Simulation summary

* Cu6SeS5 in Cm, #8, -2.4% biaxial strain parallel to (010): PET-OMat-S (machine-learned potential) volume 17.0 Å³/atom
* HZO in Pc, #7: MACE-MPA-0 (machine-learned potential) volume 11.5 Å³/atom
* Zr2NbO6 in P-3m1, #164, -1% biaxial strain parallel to (11-20): DFT-PBE volume 10.8 Å³/atom
* MnNi in P-6m2, #187: DFT-PBEsol (remark: doubtful) volume 10.3 Å³/atom; vs measured: MnNi (P4/mmm): volume = 11.89 Å³/atom (diffraction)
* Ti2WNbO8 in Immm, #71, under uniaxial strain of +1.5% in the [100] direction: CHGNet 0.3.0 (machine-learned potential) volume 11.6 Å³/atom
* SnPbK2Cl6 in P4/mmm, #123: PET-OMat-S (machine-learned potential) volume 36.0 Å³/atom
* RuNiSi4 in R-3m, at 9 GPa: DFT (r2SCAN) volume 13.3 Å³/atom
* Sn3C2Ge in I-4m2, #119, under uniaxial strain of -1% in the [110] direction: DFT-PBEsol volume 19.4 Å³/atom
* TiHfMgBaO6 in F-43m, #216: AM05 volume 12.9 Å³/atom
* yttrium platinum bismuthide in F-43m, #216: DFT (r2SCAN) volume 25.1 Å³/atom
* ZnMg5O6 in Amm2, #38: rigid-ion Morse (force field) volume 11.2 Å³/atom
* RuTaO4 in P21/c, #14: DFT-PBEsol (remark: doubtful) volume 10.0 Å³/atom
* NiAs-type aluminium phosphide: DFT-PBE volume 16.2 Å³/atom
* Ni2PAs in C2/m, #12, under 8 GPa: MACE-MPA-0 (machine-learned potential) volume 12.8 Å³/atom
* Cs2CdS2O6 in R-3m: DFT-PBEsol volume 17.4 Å³/atom
* Sn2Si5Ge7 in Imm2, Imm2 order with 29% unlike pairs: r2SCAN+rVV10 volume 23.0 Å³/atom